DFT results

B1 Ni3 (010) (space group Pnma), without spin polarization by LDA -> E_surf 3.0 J/m²
Cl1 I1 Nb1 S2 (space group P-1) by r2SCAN+rVV10 -> volume 25 Å3/atom
As2 Ge3 Se6 (space group R-3m) by HSE06+D3 -> ΔHf -0.2 eV atom⁻¹
H8 Mg5 O9 (space group P-3m1) by r2SCAN+U, scaled to measurement -> Mn²⁺ emission energy (r2SCAN+U) 1.66 eV
Se2 Ta3 Te4 (space group C2/m) by r2SCAN+D4 -> shear modulus of elasticity 23 GPa, elastic modulus (E) 56 GPa
Cd1 Ge1 Mg28 O32 Zn2 (space group I4/mmm) by r2SCANh -> volume 10 Å3/atom
Ge2 Mn1 Se4 (space group Pnma) by r²SCAN -> ΔHf -0.4 eV atom⁻¹
Au2 Ca2 Pb1 (space group P4/mbm) by r²SCAN -> shear modulus of elasticity 22 GPa, elastic modulus (E) 58 GPa
Cd2 Hg2 Te5 Zn1 (118) (space group I-4m2) by r2SCAN+rVV10 -> E_surf 0.4 J/m²
Li7O2Br2Cl (space group I4/mmm) by r²SCAN -> volume 14 Å3/atom
Ag5 Cd7 K1 (011) (space group Imm2) by RPBE (remark: relaxed again to a volume 10% larger than its try's) -> RPBE adsorption energy of CO -0.12 eV
PbS2 (space group P42/nmc) by HSE06+D3 -> net magnetic moment μ 0.0 μB/atom
Al4 Ba3 Zn1 (100) (space group Pmmn) by r²SCAN -> E_surf 0.6 J/m²
wolframite-type ScTaO4 (space group P2/c) by r2SCAN+rVV10 -> net magnetic moment μ 0.0 μB/atom
Cu3 Ge1 Pt4 (114) (space group I4/mmm) by RPBE (remark: on (114), O next to Ge, H to Pt) -> Ea(H2O(g) dissociative adsorption, RPBE) 0.90 eV, RPBE activation energy for H2O* dissociation 1.03 eV, RPBE transition-state energy for H2O dissociation 0.90 eV
Br4 Li1 Te1 (space group Cccm) by r2SCAN+rVV10 -> ΔHf -0.8 eV atom⁻¹
SmVO4 (space group I41/a) by HSE06 (remark: 4f levels left out) -> computed minimum direct band gap 4.68 eV
Mn3 O6 Te1 (space group R-3) by r2SCANh -> volume 12 Å3/atom [observed: volume 12.11 Å³/atom (293 K, diffraction)]
Al4 Ga1 Sb5 (space group Imm2) by r2SCAN+rVV10 -> mass per unit volume 4.50 g/cm^3, energy above the convex hull of competing phases 1 meV/atom, atomisation energy per atom 3.43 eV atom⁻¹
Ca2NbO4 (space group Pbam), (011) surface by r²SCAN -> E_surf 1.0 J/m²
B8 F32 Ga7 Ti1 (space group P1) by r²SCAN -> mass per unit volume 2.75 g/cm^3, energy above the convex hull of competing phases 65 meV/atom, atomisation energy per atom 4.77 eV atom⁻¹
ZrGeO4 (space group I41/a) by HSE06 -> computed minimum direct band gap 5.96 eV, computed Eg (with SOC) 5.80 eV
TbCuW2O8 (space group P-1) by r²SCAN -> ε_STH − ε_VBM 1.04 eV, self-trapping energy EST of a hole 0.46 eV
LuAsO4 (space group I41/amd), (100) surface by r²SCAN -> IP 7.9 eV